DFT results

When MnMoTa8 (space group No. 2) (at 7.5 GPa) is calculated with MACE-MPA-0 (machine-learned potential), the volume is 17 Å³ per atom. When L11 CuPt (space group No. 166) is calculated with HSE03, the density of states within about 0.2 eV of the Fermi level is 0.315 states/eV per atom and the mean Fermi velocity is 10.08 10⁵ m/s. We ran rMS-RPBEl on InPt2Zn (space group No. 25) and found that its volume is 16 Å³ per atom. We ran DFT-PBEsol on Ge4Ir3Pt (space group No. 123) and found that its lowest optical phonon at the zone centre (negative if imaginary) is 23.15 cm⁻¹. When AlCu2InS4 (space group No. 82) is calculated with DFT (LDA), the volume is 19 Å³ per atom. When AgBrO2Sr2 (space group No. 166) is calculated with DFT-PBEsol (remark: without LO-TO splitting), the top optical phonon is 543 cm⁻¹. We ran rVV10 on HfS2Se2Ti (space group No. 156) (remark: without LO-TO splitting) and found that its top optical phonon is 316 cm⁻¹. When Ag4SrSb2 (space group R-3m) is calculated with MS-B86bl, the density of states within about 0.2 eV of the Fermi level is 0.151 states/eV per atom. We ran PET-OMat-S (machine-learned potential) on C6PbSi3 (space group No. 8) (at 10 GPa) and found that its lowest optical phonon at the zone centre (negative if imaginary) is 96.52 cm⁻¹. When HfIrPtAu (space group Pmmm) is calculated with DFT-PBEsol, the elastic Debye temperature is 316.9 K. We ran DFT-PBEsol on ClCs4I4Tl (space group No. 79) (remark: doubtful) and found that its hole mass (harmonic mean over directions) is 4.716 m_e. We ran PET-OMat-S (machine-learned potential) on Ca3WO6 (space group P21/c) (+1.2% biaxial strain in the (100) plane) (remark: without LO-TO splitting) and found that its top optical phonon is 760 cm⁻¹. Experiment gives unstrained Ca3WO6 (P21/c) a highest zone-centre phonon of 810 cm⁻¹ (polycrystal, Raman). When IrMoO6Ru (space group No. 156) (+0.5% biaxial strain in the (0001) plane) is calculated with DFT-PBEsol (remark: without LO-TO splitting), the top optical phonon is 600 cm⁻¹. We ran DFT-HSE06 on antiperovskite Co3InN (remark: doubtful; without LO-TO splitting) and found that its top optical phonon is 581 cm⁻¹. We ran SevenNet-l3i5 (machine-learned potential) on HfO3Sn (space group No. 160) and found that its elastic Debye temperature is 345.3 K. When NaGaO2 (space group R3m) is calculated with vdW-DF2, the volume is 11 Å³ per atom. As measured, NaGaO2 (Pna21) has a volume of 13.12 Å³/atom (diffraction). We ran DFT-HSE06 on W2PtIr (space group Amm2) and found that its theoretical band gap is 0.0 eV. We ran EV93 on Zn6S5Te (space group P3m1) and found that its hole mass (harmonic mean over directions) is 0.347 m_e. When SnSrZn (space group No. 194) is calculated with PET-OMat-S (machine-learned potential), the lowest optical phonon at the zone centre (negative if imaginary) is 20.66 cm⁻¹. We ran rev-vdW-DF2 on AuAlSeS (space group P2) (remark: doubtful: it includes the strain energy of another functional's geometry) and found that its energy of mixing from AuAlS2 and AuAlSe2 in the P2/c structure is 8.593 meV/atom. We ran DFT-HSE06 on ordered Rb0.2Cs0.8F (space group No. 12) and found that its mean electron mass is 0.43 electron masses. We ran DFT (LDA) on AgAlGa2La (space group No. 44) and found that its volume is 20 Å³ per atom. We ran DFT-r2SCAN on As2GaN2Sb3 (space group No. 38) and found that its density of states within about 0.2 eV of the Fermi level is 0.139 states/eV per atom. We ran DFT-PBEsol on MgNOSc (space group No. 123) (+2.4% uniaxial strain along [001]) and found that its volume is 11 Å³ per atom. We ran DFT-PBEsol on CrNiO3 (space group No. 148) and found that its volume is 9 Å³ per atom. When SrVZnF6 (space group P312) is calculated with MACE-MPA-0+D3(BJ) (machine-learned potential) (remark: without LO-TO splitting), the top optical phonon is 428 cm⁻¹. We ran GW (G0W0 from HSE06) on Al2SSe3Tl2 (space group No. 156) (-1% biaxial strain in the (0001) plane) and found that its theoretical band gap is 0.4 eV. When AgPt (space group No. 129) is calculated with MACE-MPA-0 (machine-learned potential) (remark: without LO-TO splitting), the top optical phonon is 155 cm⁻¹. When AuGaZr2 (space group No. 65) is calculated with DFT-PBEsol, the volume is 19 Å³ per atom. When CaPbSSe (space group No. 160) is calculated with DFT (LDA) (remark: doubtful: it includes the strain energy of another functional's geometry), the energy of formation is -1.4 eV per atom. When LaLiSTe (space group No. 166) is calculated with DFT-r2SCAN, the volume is 28 Å³ per atom. We ran TM on AlCdGaSTe3 (space group No. 1) (remark: doubtful) and found that its mean electron mass is 0.37 electron masses.